Calculated properties

## rutile germanium dioxide, (110) surface, thickness t = 6.3 Å
DFT-r2SCAN results
remark: doubtful: it includes the strain energy of another functional's geometry
surface energy: 0.96 J m⁻²

## monoclinic ordered CdS0.25Se0.75 (Cm), (010) surface, thickness t = 4.3 Å
HSE06@PBE results
theoretical minimum direct band gap: 2.975 eV

## monoclinic Ba2ZnO3 (C2/c)
MACE-MPA-0 (machine-learned potential) results
atomic volume: 18.3 A^3/atom
experimental value: volume 17.36 Å³/atom (diffraction)

## manganese aluminum germanide, film, in (100) orientation,, thickness ≈ 10 Å
vdW-DF2 results
work function Φ: 4.48 eV